First-principles data

- Hf3N4 (I-43d): PBEsol (remark: doubtful; without LO-TO splitting) highest-frequency Γ mode without LO–TO splitting 789 1/cm
- KLiPbN2 (P-4m2): PBE (remark: without LO-TO splitting) highest-frequency Γ mode without LO–TO splitting 444 1/cm
- indium monotelluride (C2/m): optB88-vdW (remark: without LO-TO splitting) highest-frequency Γ mode without LO–TO splitting 175 1/cm
- SiSn (Fmmm): PBEsol (remark: without LO-TO splitting) highest-frequency Γ mode without LO–TO splitting 417 1/cm
- Sn2GeGa (Cm): PBE+D3 (remark: without LO-TO splitting) highest-frequency Γ mode without LO–TO splitting 188 1/cm
- HgAlInO2Se2 (C2): SevenNet-l3i5 (machine-learned potential) (remark: without LO-TO splitting) highest-frequency Γ mode without LO–TO splitting 735 1/cm
- Hf3Zr2CN4 (Immm): MACE-MPA-0 (machine-learned potential) (remark: without LO-TO splitting) highest-frequency Γ mode without LO–TO splitting 544 1/cm
- ZnB12C2 (R-3m): PET-OMAD-S (machine-learned potential) (remark: without LO-TO splitting) highest-frequency Γ mode without LO–TO splitting 1090 1/cm
- lanthanum scandate (P-3m1), at the lattice parameters of LaYO3: PBE (remark: without LO-TO splitting) highest-frequency Γ mode without LO–TO splitting 595 1/cm
- MnFe (P4/mmm), +2.4% uniaxial strain along [001]: PBEsol (remark: doubtful; without LO-TO splitting) highest-frequency Γ mode without LO–TO splitting 171 1/cm
- hexagonal boron nitride, uniaxial strain ∥ [11-20]: +3%: GFN1-xTB (tight binding) (remark: without LO-TO splitting) highest-frequency Γ mode without LO–TO splitting 1219 1/cm [experiment: unstrained BN (hexagonal, AA' stacking, P63/mmc): highest zone-centre phonon = 1366 cm⁻¹ (Raman spectroscopy)]
- HgZnTe2 (P-4m2), (110) biaxial strain, ε = +3%: PBE (remark: without LO-TO splitting) highest-frequency Γ mode without LO–TO splitting 158 1/cm